Computed values

orthorhombic CsHgSbSe<sub>3</sub> (Cmc2<sub>1</sub>) / hybrid DFT (HSE06) / calculated least direct gap 1.84 eV; vs measured: CsHgSbSe3 (Cmcm): band gap = 1.6 eV (powder, diffuse reflectance)
chalcopyrite MgSiAs<sub>2</sub> / hybrid DFT (HSE06) / calculated band gap 1.78 eV; vs measured: band gap = 1.83 eV